In experiments on GaTaO4 (P2/c), the band gap is 4.61 eV (powder, diffuse reflectance). Calculations on GaTaO₄ (No. 113) with HSE06 yield a computed energy gap of 4.1 eV. With LDA, we obtain for ordered cubic perovskite Pb₂InNbO₆ a computed energy gap of 2.4 eV. With LDA, we obtain for CuRh₅Al₉ (No. 146) a computed energy gap of 0.0 eV. Calculations on La₂CoAuC (No. 123) with optB88-vdW yield a computed energy gap of 0.0 eV. In the lab, Hf3S5Se (alloy, P-3m1) shows a band gap of 1.73 eV (300 K, optical absorption edge). With HSE06, we obtain for Hf₃S₅Se (No. 146) a computed energy gap of 1.7 eV. With HSE06, we obtain for Ti₅Ir₄Al (No. 123) a computed energy gap of 0.0 eV. With HSE06+D3(BJ), we obtain for C₇H₇NO₃S (No. 2) (external pressure of 2 GPa) a computed energy gap of 2.8 eV. With HSE06+D3, we obtain for TiSn₂PtSe₈ (No. 10) (using the ZrSn₂PtSe₈ cell parameters) a computed energy gap of 0.7 eV. Calculations on In₂Al₃As₃Sb₂ (No. 44) (+1.5% biaxial strain parallel to (001), zero out-of-plane strain) with PBE0 yield a computed energy gap of 1.6 eV. In experiments on unstrained NbCo2 (MgCu2 type, Fd-3m), the band gap is 0 eV (a metal, no gap). With HSE06, we obtain for C15 NbCo2 (Fd-3m) (-1.2% uniaxial strain along [111]) a computed energy gap of 0.0 eV. When SnSe2 (P-3m1) is measured, the band gap is 1.05 eV (approximate value). With rev-vdW-DF2, we obtain for SnSe₂ (No. 14) a computed energy gap of 1.0 eV. Calculations on Y₃AuIn₅ (No. 189) with WC yield a computed energy gap of 0.0 eV. With LDA, we obtain for MoIrAu (No. 11) (using the MoIrNi cell parameters) a computed energy gap of 0.0 eV. With HSE06+D3(BJ), we obtain for C₆H₆N₂OSe₂ (No. 4) a computed energy gap of 1.9 eV. With LDA, we obtain for K2MgIBr3 (Immm) (at 1.5 GPa) a computed energy gap of 3.3 eV. With HSE12, we obtain for KAgO2 (Pmmm) (-3% biaxial strain in the (001) plane) a computed energy gap of 2.9 eV. With PBEsol, we obtain for Cd₃SeTe₂ (No. 164) (using the Sn₃SeTe₂ cell parameters) a computed energy gap of 0.0 eV. As measured, unstrained AgCd2GaSe4 (phase not stated) has a band gap of 1.74 eV (77 K, approximate value). With r2SCANh, we obtain for AgCd2GaSe4 (Cm) (+2% biaxial strain in the (010) plane) a computed energy gap of 0.5 eV. With r2SCAN, we obtain for Co4AgIr (P4/mmm) a computed energy gap of 0.0 eV. With HSE06+D3(BJ), we obtain for C7H5IO2 (P21) a computed energy gap of 3.1 eV. Calculations on MgInB₄ (No. 191) with WC yield a computed energy gap of 0.0 eV. With AM05, we obtain for HgZnSeTe (C2) (P1 order with 50% unlike pairs) (remark: doubtful: the gap is so narrow that the bands may be crossed or inverted) a computed energy gap of 0.1 eV. Calculations on Nb₂V₂C₃ (No. 12) with HSE06 yield a computed energy gap of 0.0 eV. Calculations on C₆H₄ClNO (No. 4) (external pressure of 0.5 GPa) with mTASK yield a computed energy gap of 1.8 eV.